{"compound": "Be2GaAl3O8", "space_group": "P21/c, monoclinic", "method": "r²SCAN", "ΔH_f [eV per atom]": -2.99}
{"compound": "InTa2Se4", "space_group": "Pmm2, orthorhombic", "method": "r²SCAN+rVV10", "ρ_calc [g/cm³]": 7.72, "E_hull (compound itself excluded from the hull) [meV/atom]": 1, "cohesive energy [eV per atom]": 5.09, "DOS at E_F [per eV per atom]": 0.30}
{"compound": "Ca9Ir", "space_group": "P-3m1", "method": "r²SCAN", "average volume per atom [Å3/atom]": 40.2}
{"compound": "beta-YF3-type SmF3", "method": "r²SCAN", "average volume per atom [Å3/atom]": 12.8, "experiment": "volume 13.00 Å³/atom (diffraction)"}
{"compound": "Ba2Sr2Sn3O10", "space_group": "Cmce, orthorhombic", "method": "HSE06", "computed band-gap energy [eV]": 3.29}
{"compound": "LiB26N26", "space_group": "P-1, triclinic", "method": "r²SCAN+D4", "remark": "the magnetic order is undecided", "net magnetic moment μ [μ_B/atom]": 0.02}
{"compound": "GaAlIr2Te8", "space_group": "P2, monoclinic", "method": "HSE06", "computed band-gap energy [eV]": 0.00}
{"compound": "Er5Os3Ag2", "space_group": "P4/mmm, tetragonal", "method": "r²SCAN", "ΔH_f [eV per atom]": -0.38}
{"compound": "Ga2GeSe2 (10-14) surface", "space_group": "P3m1, trigonal", "method": "r²SCAN+rVV10", "remark": "may be polar", "surface energy γ [J m⁻²]": 0.79}
{"compound": "Be3B2O3N2", "space_group": "R3m, rhombohedral", "method": "r²SCAN", "E_hull (compound itself excluded from the hull) [meV/atom]": 111}
{"compound": "TaNi2Pt", "space_group": "Pmn21", "method": "r²SCAN", "ρ_calc [g/cm³]": 15.45, "E_hull (compound itself excluded from the hull) [meV/atom]": -17, "cohesive energy [eV per atom]": 6.27, "DOS at E_F [per eV per atom]": 0.44}
{"compound": "Zr3N4", "space_group": "R-3m, rhombohedral", "method": "r²SCAN", "computed minimum direct energy gap [eV]": 1.48, "experiment": "Zr3N4 (cubic (c-Zr3N4), I-43d): band gap 1.6 eV"}
{"compound": "reidite (ZrSiO4)", "space_group": "I41/a, tetragonal", "system": "(103) surface plane", "method": "r²SCAN", "surface energy γ [J m⁻²]": 1.43}
{"compound": "Sc15WRu8OsPt7", "space_group": "R3m", "method": "r²SCAN", "computed band-gap energy [eV]": 0.00}
{"compound": "NaTl4In5Se10 (101) surface", "space_group": "I4/mcm, tetragonal", "method": "r²SCAN+rVV10", "surface energy γ [J m⁻²]": 0.40}
{"compound": "Sc15VFeRu8Pt7 (11-20) surface", "space_group": "R3m, rhombohedral", "method": "r²SCAN", "surface energy γ [J m⁻²]": 1.85}
{"compound": "In2HfO5", "space_group": "Pnma", "method": "HSE06", "computed band-gap energy [eV]": 3.12}
{"compound": "CuGeAsS", "space_group": "R3m, rhombohedral", "method": "r²SCAN", "compression modulus [GPa]": 76}
{"compound": "MgMnAl4Te8 (110) surface", "space_group": "P-4, tetragonal", "method": "RPBE", "DFT-RPBE adsorption energy E_ads of N [eV]": 0.91}
{"compound": "Mg5Cd24SnSe30", "space_group": "P1, triclinic", "method": "HSEsol", "ΔH_f [eV per atom]": -0.81}
{"compound": "Y2Se3", "space_group": "Pnma, orthorhombic", "method": "r²SCAN+rVV10", "modulus of rigidity (G) [GPa]": 34, "modulus of elasticity in tension [GPa]": 89}
{"compound": "LaAl4C3N", "space_group": "P-1, triclinic", "method": "r²SCAN", "ΔH_f [eV per atom]": -0.60}
{"compound": "Rb5Ba3WSb3O16", "space_group": "P1, triclinic", "method": "r²SCAN", "average volume per atom [Å3/atom]": 19.6}
{"compound": "CaMo3S4", "space_group": "P-1", "method": "r²SCAN+rVV10", "net magnetic moment μ [μ_B/atom]": 0.00}